With r2SCAN+rVV10, we obtain for Sr(SeCN)2 in C2/c a volume of 20 A^3/atom.

With r2SCAN+rVV10, we obtain for potassium tetrabromoindate (KInBr$_4$) in #52 a volume of 35 A^3/atom. Experimentally, KInBr4 (Pnna) has a volume of 35.49 Å³/atom (diffraction).

Calculations on PtAlP in #216 with r2SCAN yield a volume of 16 A^3/atom.

Calculations on Ba$_2$ZnAlGe$_2$ in #156 with PBEsol yield a volume of 27 A^3/atom.

With r2SCAN, we obtain for LaPt$_2$Au$_3$ in #191 a volume of 20 A^3/atom.

Calculations on cesium triborate (CsB$_3$O$_5$) in #76 with r2SCAN yield a volume of 15 A^3/atom. As measured, CsB3O5 (P212121) has a volume of 13.35 Å³/atom (diffraction).

Calculations on InZrN$_2$ in #166 with PBE yield a volume of 14 A^3/atom.

Calculations on NbOBr2 in C2 with rev-vdW-DF2 yield a volume of 23 A^3/atom.

Calculations on Li$_3$CaMg$_2$Ge$_3$ in #115 with r2SCAN yield a volume of 19 A^3/atom.

Calculations on GaGeTe in R-3m with r2SCAN+D4 yield a volume of 28 A^3/atom.

Calculations on SbOI in C2/m with r2SCAN+rVV10 yield a volume of 25 A^3/atom.

With r2SCAN, we obtain for barium metaniobate (BaNb$_2$O$_6$) in #75 a volume of 14 A^3/atom. As measured, BaNb2O6 (P21/c) has a volume of 13.86 Å³/atom (diffraction).